Simulation summary

* InTe (indium monotelluride) in Fm-3m, point defect Ir<sub>In</sub>, 1 in 16: MS-B86bl (remark: doubtful: it includes the strain energy of another functional's geometry) substitutional energy 0.65 eV
* La<sub>2</sub>PAs (110) surface in P4/mmm, 12.1 Å film: HSE06 (remark: doubtful: this k-mesh is coarse for a metal) ionization potential 3.94 eV
* Ti<sub>6</sub>MoCo<sub>5</sub> (010) surface in Cmmm, 6.3 Å film: vdW-DF-C09 vacuum work function 3.88 eV
* BaY<sub>4</sub>In<sub>5</sub> (110) surface in P4/mmm, 10.7 Å film: r2SCAN electronic density of states near the Fermi level (within about 0.2 eV) 0.660 states/eV per atom
* Pd4Ag5 in I4/mmm: HSE06 (remark: doubtful) electronic density of states near the Fermi level (within about 0.4 eV) 0.274 states/eV per atom
* Ga<sub>2</sub>Te<sub>3</sub>Se<sub>2</sub> in C2/m: r2SCAN+D3(BJ) (remark: doubtful: the cell and its end members may not have kept one structure) Ga<sub>2</sub>Se<sub>5</sub>–Ga<sub>2</sub>Te<sub>5</sub> mixing energy (C2/m endmembers as reference) 1.583 meV atom⁻¹
* La<sub>4</sub>RhIn (001) surface in C2/c, 8.4 Å film: PBEsol electronic density of states near the Fermi level (within about 0.2 eV) 1.276 states/eV per atom
* Ti<sub>6</sub>Ru<sub>5</sub>Ir (001) surface in Immm, 12.9 Å film: r2SCAN electronic density of states near the Fermi level (within about 0.2 eV) 0.578 states/eV per atom
* HfNb<sub>2</sub>Ga<sub>2</sub> (100) surface in P4/mbm, 7.0 Å film: vdW-DF-C09 (remark: doubtful: it includes the strain energy of another functional's geometry) surface energy per unit area 2.87 J m-2
* CoMg<sub>3</sub>In in P4/mmm: PET-OMat-S (machine-learned potential) formation energy from the elements 0.19 eV per atom
* Sc3InGa2N6 in Amm2, neutral Sc vacancy (site 1 of 3), 24-atom cell: r2SCAN average outward displacement of the defect's nearest neighbors 0.124 Å, displacement d<sub>max</sub> of the most displaced host atom 0.260 Å
* Ba2YB2O6Cl in P21/m, neutral Ba vacancy (11-fold site), 48-atom cell: r2SCAN average outward displacement of the defect's nearest neighbors 0.101 Å, displacement d<sub>max</sub> of the most displaced host atom 0.323 Å
* Ti<sub>2</sub>Co<sub>3</sub>Si (10-10) surface in P6<sub>3</sub>/mmc, 12.4 Å film: optB88-vdW electronic density of states near the Fermi level (within about 0.2 eV) 1.052 states/eV per atom
* CoNi<sub>2</sub>Sn<sub>4</sub> in C2/m: r2SCAN cell volume per atom 17.6 Å^3/atom
* Cs2MoOBr5 in I4mm, (100) surface, 15.0 Å film: r2SCAN surface energy per unit area 0.10 J m-2
* delafossite cuprous aluminate in R-3m, point defect Bi<sub>Cu</sub>, 1 in 13: HSE06 calculated largest gap near E<sub>F</sub> 1.146 eV, calculated gap between the highest occupied and lowest unoccupied levels 1.146 eV, total spin magnetic moment of the cell 2 μ_B
* WAs<sub>2</sub> (tungsten diarsenide) in C2/m, point defect Sb<sub>As</sub> (8-fold site), 1 in 24: PBEsol electronic density of states near the Fermi level (within about 0.4 eV) 0.401 states/eV per atom
* MgMoF5 in C2/c, neutral Mg-on-Mo antisite, 28-atom cell: PBEsol (remark: not the ground state) total spin magnetic moment of the cell 8 μ_B, largest atomic spin magnetic moment 1.761 μ_B
* Pd<sub>3</sub>Ni<sub>3</sub>GeSi<sub>5</sub> in P4mm: r2SCAN electronic density of states near the Fermi level (within about 0.4 eV) 0.288 states/eV per atom
* La<sub>2</sub>BiO<sub>2</sub> in I4/mmm, point defect Se<sub>O</sub>, 1 in 10: HSE06 substitutional energy 5.24 eV
* ilmenite-type magnesium metagermanate, point defect Ru<sub>Ge</sub>, 25% Ru: sX-LDA calculated largest gap near E<sub>F</sub> 2.013 eV, calculated gap between the highest occupied and lowest unoccupied levels 2.013 eV, total spin magnetic moment of the cell 2 μ_B, largest atomic spin magnetic moment 1.802 μ_B [measured: undoped MgGeO3 (Pbca): optical gap = 5.68 eV (polycrystal, 295 K, diffuse reflectance)]
* SrMg<sub>2</sub>Au (110) surface in Cmcm, 8.2 Å film: r2SCAN calculated bandgap energy 0.00 eV
* VW2Cr3 in P4/mmm, (101) surface, 11.2 Å film: HSE06 electronic density of states near the Fermi level (within about 0.2 eV) 0.551 states/eV per atom
* 1T-titanium diselenide in P-3m1, point defect Lu<sub>Ti</sub>, 11.1% Lu: r2SCAN+D3(BJ) a 3.590 Å, c 5.973 Å, average nearest-neighbor distance at the 6-coordinate dopant site 2.711 Å, change in average atomic volume 2.001 %
* HfTi<sub>2</sub>N<sub>2</sub> (100) surface in Immm, 7.7 Å film: HSE06 calculated bandgap energy 0.00 eV
* Mg<sub>2</sub>ZrTiO<sub>6</sub> in P2<sub>1</sub>/c: MACE-MPA-0 (machine-learned potential) cell volume per atom 11.0 Å^3/atom
* SnTiNb<sub>2</sub>S<sub>8</sub> in Cm, 2D sheet, 2 layers: r2SCAN+D3(BJ) electronic density of states near the Fermi level (within about 0.2 eV) 0.382 states/eV per atom
* Rb2K2CdP2 in R-3m, (11-20) surface, 8.7 Å film: MACE-MPA-0 (machine-learned potential) surface energy per unit area 0.23 J m-2
* Hg<sub>2</sub>Zn<sub>3</sub>Cd<sub>5</sub>S<sub>4</sub>Se<sub>6</sub> in Cm: PET-OMAD-S (machine-learned potential) Voigt–Reuss–Hill shear modulus 18.43 GPa, Hill Young's modulus E<sub>H</sub> 49.89 GPa, highest phonon frequency at q = 0 for the cell used in the calculation 305.2 1/cm, HgZn<sub>4</sub>S<sub>2</sub>Se<sub>3</sub>–HgCd<sub>4</sub>S<sub>2</sub>Se<sub>3</sub> mixing energy (R3m endmembers as reference) 7.302 meV atom⁻¹, VRH Poisson's ratio 0.354, polycrystalline longitudinal elastic wave velocity v<sub>l</sub> 3.732 km s⁻¹
* FeCo<sub>3</sub>Pd<sub>2</sub> (10-10) surface in P-3m1, 6.8 Å film: r2SCAN+rVV10 electronic density of states near the Fermi level (within about 0.2 eV) 0.711 states/eV per atom, electron spin polarization in an energy window around E<sub>F</sub> -65.19 %, largest atomic spin magnetic moment 3.014 μ_B
* Y<sub>5</sub>ScNi<sub>2</sub>Zn<sub>4</sub> in C2/m: PBEsol formation energy from the elements -0.35 eV per atom
* HfGe3Si2N8 in R3m, neutral Ge vacancy, 28-atom cell, from the pure elements: r2SCAN formation energy 4.34 eV